{"compound": "GaVO₄ (gallium vanadate)", "space_group": "No. 63", "method": "r2SCAN+rVV10", "energy above competing phases [meV/atom]": -21}
{"compound": "Ra₃CoScO₆", "space_group": "No. 107", "method": "r2SCAN", "calculated least direct gap [eV]": 0.93}
{"compound": "BaInSiH", "space_group": "R3m", "system": "(0001) surface", "method": "r2SCAN+rVV10", "surface energy [J/m2]": 0.4}
{"compound": "Lu₂PoO₂", "space_group": "No. 139", "method": "HSE06", "calculated least direct gap [eV]": 2.22}
{"compound": "ScZrPt", "space_group": "No. 69", "method": "r2SCAN", "largest atomic moment [μB]": 0.26, "magnetisation [T]": 0.03, "size of the spin polarisation at Fermi level [%]": 4, "lead of parallel spins over the best other order [meV per magnetic atom]": -11}
{"compound": "HfRhPd₂(111) surface", "space_group": "No. 123", "method": "RPBE", "adsorption energy of C by RPBE [eV]": 2.10}
{"compound": "threefold vacancy in ZrO2 at Δμ(O) = −2 eV", "method": "Our DFT code (r2SCAN, Freysoldt)", "depth of the first electron [eV]": 1.33, "relaxation energy of the first electron [eV]": 1.03, "optical depth of the first electron [eV]": 2.36, "correlation energy U [eV]": 0.545, "binding energy [eV]": 0.000}
{"compound": "fcc palladium", "system": "NM calculation", "method": "PBE", "volume [Å³/atom]": 15, "experimental value": "Pd (Fm-3m): volume = 14.75 Å³/atom (diffraction)"}
{"compound": "EuIrP", "space_group": "No. 198", "method": "r2SCAN", "density [g/cm³]": 10.20, "cohesive energy [eV/atom]": 5.45, "states at Fermi level [per eV per atom]": 0.80}
{"compound": "LaOs₂RhB₂", "space_group": "No. 65", "method": "r2SCAN", "magnetic moment [μB/atom]": 0.0}
{"compound": "fourfold O beside Nb and Si in HfO2 at Δμ(O) = −3 eV", "method": "VASP (PBEsol, Makov-Payne)", "depth of the first electron [eV]": 0.909, "optical depth of the first electron [eV]": 1.58, "correlation energy U [eV]": 0.467, "binding energy [eV]": 0.131}
{"compound": "BaPt(210) surface", "space_group": "No. 221", "method": "PBE", "surface energy [J/m2]": 0.6}
{"compound": "KCaH3", "space_group": "Pm-3m", "method": "HSE06", "calculated band gap [eV]": 4.5}
{"compound": "Rh₃SnB", "space_group": "No. 221", "method": "r2SCAN", "magnetic moment [μB/atom]": 0.0}
{"compound": "Ba₂AuGe", "space_group": "No. 38", "method": "PBE", "calculated band gap [eV]": 0.0}
{"compound": "Σ11(113) grain boundary in copper with segregated boron", "method": "VASP (PBEsol)", "work of separation [J/m²]": 3.65, "segregation energy [eV per solute]": -1.32, "segregation energy of the least bound solute [eV]": -1.32, "boundary expansion [Å]": 0.240}
{"compound": "Ba₂BiInO₆", "space_group": "No. 225", "method": "r2SCAN", "formation energy [eV/atom]": -2.1}
{"compound": "KNa5O3", "space_group": "P4/nmm", "method": "r2SCAN", "density [g/cm³]": 2.55, "energy above competing phases [meV/atom]": 3, "cohesive energy [eV/atom]": 2.96}
{"compound": "Na2IrB", "space_group": "P-3m1", "method": "r2SCAN", "formation energy [eV/atom]": 0.3}
{"compound": "K₂Ag₂Ca₃Br₁₀", "space_group": "No. 12", "method": "r2SCAN", "density [g/cm³]": 3.87, "energy above competing phases [meV/atom]": 16, "cohesive energy [eV/atom]": 3.39}
{"compound": "structure with chemical formula CH₂Cl₂", "method": "Our DFT code (rVV10)", "lattice energy [kJ/mol]": 53.8, "density [g/cm³]": 1.85}
{"compound": "CuI, doped with 10^18.5 cm⁻³ Li, grown at 250 °C with anion share 0.7", "method": "VASP (PBEsol with hybrid band edges)", "log10 of the holes per cm³": 18.75, "acceptor level [eV]": 0.150, "log10 of the compensating charge per cm³": 17.16, "supersaturation [eV]": -0.288}
{"compound": "strained W–4Os (glide component −1%)", "method": "PBE in a virtual crystal", "remark": "counted from the easy core", "energy of the hard core [meV per b]": 128}
{"compound": "10^18.2 cm⁻³ As-doped ZnTe from growth at 690 °C and anion share 0.2", "method": "HSE (33% exact exchange) defect energies in mass action", "remark": "in holes, at the solubility limit", "log10 of the doping limit per cm³": 19.14}
{"compound": "Ca₅Au₃", "space_group": "No. 140", "method": "PBE", "formation energy [eV/atom]": -0.7}
{"compound": "Pd(111)-supported Ag₃Pd at a temperature of 150 °C", "method": "Our DFT code (PBE)", "lowest exchange energy with the second layer [eV]": 0.13, "M-CO stretch of atop CO [cm⁻¹]": 446, "desorption temperature [K]": 428, "CO coverage [ML]": 0.25}
{"compound": "ZrSn₃O₈", "space_group": "No. 3", "method": "r2SCAN", "formation energy [eV/atom]": -2.3}
{"compound": "K₂ZnO₂", "space_group": "No. 72", "system": "gap: HSE06, wavelength: 589, thickness: 500", "method": "r2SCAN with independent particles and HSE06's gap", "spread of the onset of absorption between polarisations [eV]": 0.27, "absorption coefficient at 589 nm [per μm]": 0.00, "limiting solar efficiency of a film 500 nm thick [%]": 0.3, "electronic permittivity by independent particles": 2.99, "Abbe number": 27.0}
{"compound": "Sb₂S₃ (antimony trisulfide)", "space_group": "No. 164", "method": "PBE", "magnetic moment [μB/atom]": 0.0}
{"compound": "Zn3(AsO4)2·8H2O", "space_group": "C2/m", "method": "r2SCAN+rVV10", "formation energy [eV/atom]": -1.3}
{"compound": "RbInW₂O₈", "space_group": "No. 164", "method": "r2SCAN", "density [g/cm³]": 5.10, "energy above competing phases [meV/atom]": 18, "cohesive energy [eV/atom]": 5.73}
{"compound": "Ta₃Ru₂CuSn₃", "space_group": "No. 9", "method": "HSE06", "calculated band gap [eV]": 1.0}